DFT results

formula & symmetry & functional & result & observed \\
\hline
Ge3SiO8 & C2/m & G0W0 from r²SCAN & theoretical difference between the direct and fundamental G0W0 band gaps without excitonic effects 0.00 eV & - \\
MnFeSi5 & Imma & DFT (r2SCAN) & mean atomic volume 13.1 Å3/atom & - \\
Li3MnO2F2 & Cc & r²SCAN+U & E_form -2.63 eV/atom & - \\
ScHfPt6 & R-3m & MS2 & mean atomic volume 15.6 Å3/atom & - \\
Zn3Sb2P4 & P-1 & r²SCAN+rVV10 & net magnetic moment μ 0.00 μB/atom & - \\
KCaGd2Y3O5Cl6 & Cm & hybrid DFT (HSE06) & mean atomic volume 23.5 Å3/atom & - \\
Co3Pd4Be5 & P4/mmm & DFT (r2SCAN) & E_form -0.41 eV/atom & - \\
LiZr2PS2 & P63/mmc & DFT (r2SCAN) & net magnetic moment μ 0.00 μB/atom & - \\
CaAs2Se4 & P41212 & DFT (r2SCAN) & net magnetic moment μ 0.00 μB/atom & - \\
HfZrO4 & P-4m2 & G0W0 from r²SCAN & theoretical difference between the direct and fundamental G0W0 band gaps without excitonic effects 0.08 eV & - \\
spinel Cu2GeO4 & I41/amd & DFT (r2SCAN) & highest magnetic moment on any atom 0.67 μB; magnetic polarization J 0.00 T; ferromagnetic stabilization energy relative to the lowest competing magnetic order -22.5 meV per magnetic atom & ordered moment 0.89 μB (for Cu, 2 K, neutron powder diffraction) \\
Sr2GaCrPO3 & P4/nmm & DFT (r2SCAN) & shear modulus μ 54 GPa; elastic modulus 137 GPa & - \\